According to GGA-PBEsol, the (110) surface of PdSn4 (Ccce) (8.4 Å film) has a surface energy of 0.66 J m⁻².

At the GGA-PBEsol level, a sheet of NiTiCl6 (R3) (1 layer) shows an EA of 5.62 eV.

At the PBE+D3(BJ) level, β-Sn3N4 shows a computed E_gap (HOMO-LUMO) of 0.097 eV.

At the GGA-PBEsol level, Al substituting for Ti in Ni2TiO4 (Fd-3m) (25% Al) shows a net spin magnetization integrated over the cell of 15 μB and a largest local spin magnetic moment μ_spin of 1.432 μB.

At the PBE0@PBE level, PbFCl-type CaFCl shows a computed E_g of 8.20 eV.

At the MACE-MPA-0 (machine-learned potential) level, Eu4SeS3 (Pm-3m, cubic) shows a volume per atom of 26.1 Å³ per atom.

At the LDA level, a sheet of 3R-TaSe2 (R3m) (1 layer) shows a computed E_g of 0.00 eV. Experimentally, bulk TaSe2 (R3m) has a band gap of 0 eV (a metal, no gap).

At the GGA-PBE level, cubic Laves phase LuFe2 shows a N(E) within ~0.4 eV of E_F of 0.928 states/eV per atom, a spin polarization around the Fermi energy of -9.52 % and a largest local spin magnetic moment μ_spin of 1.823 μB. When it is measured, the ordered moment is 1.69 μB (polycrystal, for Fe, 4.2 K, 57Fe spin-echo NMR).